Calculated properties

cubic HgTa<sub>3</sub> (Pm-3n) was studied in PBEsol, where its atomic volume equals 17.9 Å^3/atom.
rhombohedral Co<sub>2</sub>Cu<sub>3</sub>NiSn<sub>6</sub> (R-3) (at 16 GPa) was studied in PET-OMAD-S (machine-learned potential), where its atomic volume equals 15.4 Å^3/atom.
trigonal S<sub>2</sub>SeSr<sub>3</sub> (P-3m1) was studied in revTPSS, where its m<sub>h</sub>* (harmonic average over directions) equals 0.550 m₀.
Within PET-MAD-S 1.6 (machine-learned potential), Fr2LiTl3Cl6 (Amm2) (remark: without LO-TO splitting) is found to have a highest Γ-point phonon frequency of 421 cm⁻¹.
Within r2SCAN, Ni2CuSn (I4/mmm) is found to have an atomic volume of 12.9 Å^3/atom. Experimentally, Ni2CuSn (Fm-3m) has a volume of 13.05 Å³/atom (diffraction).
Within PBEsol, tetragonal PdRhY<sub>2</sub> (P4/mmm) (remark: doubtful) is found to have an in-plane Drude plasma frequency of 5.337 eV.
InGaSSe2 (Cc) was studied in PBEsol, where its E<sub>form</sub> equals -0.53 eV per atom.
Within PBEsol, VPdSi2 (P4/mmm) is found to have an atomic volume of 13.1 Å^3/atom.
Within r2SCAN, orthorhombic HfN<sub>4</sub>V<sub>2</sub>W (Pmm2) is found to have a calculated electronic band gap of 0.00 eV.
Ca3MgF8 (Immm) was studied in r2SCAN, where its low-frequency dielectric constant equals 6.4.
orthorhombic La<sub>2</sub>SiZn (Amm2) was studied in r2SCAN, where its E<sub>form</sub> equals -0.58 eV per atom.
Within PBEsol, rhombohedral I<sub>6</sub>MnNa<sub>2</sub>Sn (R3) is found to have an atomic volume of 35.9 Å^3/atom.
orthorhombic AlGa<sub>4</sub>N<sub>3</sub>O<sub>3</sub> (Pmm2) was studied in PBEsol, where its E<sub>form</sub> equals -1.28 eV per atom.
rhombohedral Cd<sub>3</sub>Mg<sub>2</sub>SeTe<sub>4</sub> (R3m) was studied in r2SCAN, where its E<sub>form</sub> equals -0.79 eV per atom.
Within HSE06, AgAl4 (R-3m) (+2% uniaxial strain along [11-20], other dimensions held) is found to have a lowest optical-branch frequency at the BZ center (negative for an imaginary mode) of 71.10 cm⁻¹.
rhombohedral Al<sub>3</sub>N<sub>7</sub>Sc<sub>4</sub> (R3m) was studied in HSE12s, where its atomic volume equals 9.9 Å^3/atom.
rhombohedral Mo<sub>2</sub>Ti<sub>3</sub> (R-3m) (+1% biaxial strain in the (0001) plane) was studied in MACE-MPA-0 (machine-learned potential), where its total energy per atom referenced to zero strain equals 2.393 meV atom⁻¹ and its mean biaxial stress (tension positive) equals 2.405 GPa.
rhombohedral B<sub>3</sub>Mo (R-3m) (+2.4% biaxial strain in the (0001) plane, other dimensions held) was studied in WC, where its calculated electronic band gap equals 0.00 eV.
Within PET-OMAD-S (machine-learned potential), rhombohedral Pb<sub>2</sub>SSe (R-3m) is found to have an isotropic shear modulus μ (Hill approximation) of 24.34 GPa, an E<sub>VRH</sub> of 62.91 GPa, a single-crystal elastic constant C11 of 81.74 GPa, a single-crystal elastic constant C12 of 27.68 GPa, a single-crystal elastic constant C13 of 42.17 GPa and a single-crystal elastic constant C33 of 66.70 GPa.
orthorhombic CdSSeZn (Pmn2<sub>1</sub>) was studied in PBEsol, where its atomic volume equals 23.5 Å^3/atom.
Within HSE06, HfRu2Si2 (I4/mmm) is found to have a calculated electronic band gap of 0.00 eV.
Within PET-OMat-S (machine-learned potential), orthorhombic Br<sub>3</sub>CaK (Cmcm) (-0.75% biaxial strain in the (001) plane) (remark: without LO-TO splitting) is found to have a highest Γ-point phonon frequency of 204 cm⁻¹.
Within PBEsol+D3, trigonal Cl<sub>6</sub>PbRbSb (P312) (remark: doubtful: it relaxed to a cell whose proportions differ from the given one's by over 8%) is found to have an atomic volume of 32.7 Å^3/atom.
Within HSE06+D3(BJ), monoclinic Al<sub>2</sub>Ga<sub>2</sub>SeTe<sub>5</sub> (Cm) is found to have an atomic volume of 26.4 Å^3/atom.